First-principles data

SevenNet-0 (machine-learned potential) gives nine-layer rhombohedral barium ruthenate (under biaxial strain of -1% in the (0001) plane) an atomic volume of 14.2 A^3/atom. As measured, unstrained BaRuO3 (R-3m) has a volume of 13.78 Å³/atom (diffraction).
TM predicts that Ag3Sn2Sb (P4/mmm) (remark: doubtful) has a reflectance at 589 nm of 75.10 %, a real refractive index (589 nm) of 1.904 and a k (589 nm) of 4.706.